Simulation summary

r2SCAN gives Sc2KBr6 (space group P-31m, no. 162) an average volume per atom of 33.8 Å3/atom. HSE06+D3 predicts that C10H8BCl2N2 (space group P-1) has a cell parameter a of 6.992 angstrom, a b-axis lattice constant of 8.684 angstrom, a c-axis lattice parameter of 9.330 angstrom, a density of 1.538 g/cm3, a mean distance to the closest neighbouring atom of 1.218 angstrom and a shortest bond length from N to its first coordination sphere of 1.348 angstrom. When it is measured, a = 6.899, b = 8.749, c = 9.278 Å (100 K, X-ray diffraction, on the paper's own axes). PBEsol gives Ga2PbSe2Te2 (space group Cccm, no. 66) (using the BaGa2Se2Te2 cell parameters) a calculated bandgap of 1.12 eV. SevenNet-0 (machine-learned potential) predicts that Ga3CuNiPdY3 (space group P-6, no. 174) (remark: doubtful: it relaxed to a cell whose proportions differ from the given one's by over 8%) has an average volume per atom of 19.1 Å3/atom. mTASK predicts that TaNaO2 (space group P6_3/mmc, no. 194) has a reciprocal of the direction-averaged inverse hole effective mass of 0.687 mₑ. rVV10 predicts that C8H8N2O2 (space group C2/c, no. 15) (pressure: 3 GPa) has a wavenumber of the lowest-lying optical phonon at the Brillouin zone centre (negative if imaginary) of 91.27 cm-1. optB86b-vdW predicts that TaSiGe (space group P3_112, no. 151) (uniaxial strain ε = -0.8% along [0001]) has an average DOS within approximately ±0.2 eV of the Fermi level of 0.344 states/eV per atom. GW (G0W0 from HSE06) predicts that ScGe2SbTe5 (space group P3m1, no. 156) (pressure: 2 GPa) (remark: doubtful) has a calculated bandgap of 0.49 eV. DD-RSH-CAM gives post-aragonite CaCO3 (pressure: 4 GPa) a calculated smallest direct gap of 8.824 eV. HISS gives ZnAt2 (space group I-42d, no. 122) (remark: without LO-TO splitting) a highest-frequency Γ mode without LO–TO splitting of 168 cm-1. PBEsol gives BiZrSc (space group I4/mmm, no. 139) an average DOS within approximately ±0.2 eV of the Fermi level of 1.010 states/eV per atom. HSEsol predicts that hexagonal WC (space group P-6m2) (-2.4% uniaxial strain along [1-100]) has a calculated bandgap of 0.00 eV. Experiment gives unstrained WC (P-6m2) a band gap of 0 eV (a metal, no gap).